DFT results

tetragonal Mg5Au4Ge (No. 123), (101) surface plane, t_film = 9.5 Å by v2-sregTM (remark: doubtful) -> density of states within about 0.2 eV of the Fermi level 0.291 states/eV per atom
NbCoAl5 (P4/mmm), neutral Nb vacancy, 28-atom cell by r2SCAN -> mean outward shift of the defect site's first shell of neighbours -0.041 Å, largest shift of a host atom 0.065 Å
monoclinic SrGeN2 (No. 14) by r2SCAN -> mean electron effective mass 0.31 electron masses
orthorhombic La2PtAuZn4 (No. 38), point defect V_Au^{×}, supercell of 32 atoms by TM -> density of states within about 0.4 eV of the Fermi level 0.587 states/eV per atom
NaBaAgSnSe4 (I-4), (100) surface, 11.1 Å film by mBEEF -> electron affinity 4.18 eV
monoclinic Hf3Si3N8 (No. 5), point defect Ge_Si (site 2 of 2), sublattice concentration 1/6 by r2SCAN -> substitution energy 1.77 eV
hexagonal LaNiSb (No. 194), point defect Si_Sb, sublattice concentration 1/8 by rev-vdW-DF2 -> density of states within about 0.4 eV of the Fermi level 0.660 states/eV per atom
tetragonal TbNiBC (No. 129), point defect Pd_Ni, sublattice concentration 1/8 by r2SCAN -> density of states within about 0.4 eV of the Fermi level 0.537 states/eV per atom, spin polarisation near the Fermi level -56.69 %, net spin moment of the cell 48.89 μB, largest spin moment on one atom 5.945 μB
4H-BaRuO3 (P63/mmc) by SevenNet-l3i5 (machine-learned potential) -> volume 14.1 Å³ per atom [expt.: BaRuO3 (R-3m): volume 13.78 Å³/atom (diffraction)]
monoclinic CoFCl (No. 11), free-standing 2D crystal, 1L nanosheet by r2SCAN+rVV10 -> ionization potential 6.59 eV
Sr2Ni4Ga3Sn (C222), Zn substituting for Ni (site 2 of 3), 1 in 12 by MS-B86bl -> density of states within about 0.4 eV of the Fermi level 0.583 states/eV per atom
tetragonal Na2CdSiS4 (No. 121) by LDA -> volume 19.4 Å³ per atom
hexagonal SrHfCu4Al2 (No. 187), point defect Sr_i^{×}, supercell of 32 atoms by PBEsol -> density of states within about 0.4 eV of the Fermi level 0.435 states/eV per atom
orthorhombic Au4Si (No. 20) by r2SCAN -> lattice constant a 5.971 Å, lattice constant b 7.816 Å, lattice constant c 7.856 Å, density 14.78 g/cm³, mean distance to the nearest neighbour 2.479 Å, shortest distance between two atoms 2.466 Å
orthorhombic MoCo5PtAl (No. 38), point defect Co_Mo^{×}, supercell of 32 atoms by PBEsol -> density of states within about 0.4 eV of the Fermi level 1.170 states/eV per atom, spin polarisation near the Fermi level -36.74 %, net spin moment of the cell 20.52 μB, largest spin moment on one atom 1.766 μB
TiCo2P2 (P-3m1) by PBEsol (remark: without LO-TO splitting) -> highest zone-center phonon frequency 437 cm⁻¹
tetragonal Ta2Si (No. 140), (100) surface plane, t_film = 12.3 Å by r2SCAN -> surface energy 3.42 J/m²
hexagonal MoSi2C3 (No. 186) by SOGGA -> density of states within about 0.4 eV of the Fermi level 0.304 states/eV per atom
monoclinic Ga6AlP3As4 (No. 8), point defect V_As^{×} (site 1 of 4), supercell of 42 atoms by r2SCAN -> mean outward shift of the defect site's first shell of neighbours -0.245 Å, largest shift of a host atom 0.389 Å
orthorhombic BaCaCdAs2 (No. 36), (100) surface plane, t_film = 8.8 Å by TM -> ionization potential 3.77 eV
trigonal YSc2S3 (No. 164) by MACE-MPA-0 (machine-learned potential) -> formation energy -1.91 eV per atom
monoclinic LaRhGe (No. 12) by r2SCAN+SOC -> density of states within about 0.2 eV of the Fermi level 0.451 states/eV per atom
hexagonal Sc6ZnSb2 (No. 189) by MS-B86bl -> density of states within about 0.4 eV of the Fermi level 1.186 states/eV per atom
monoclinic HfSSe (No. 15) by rev-vdW-DF2 (remark: doubtful) -> mean electron effective mass 0.49 electron masses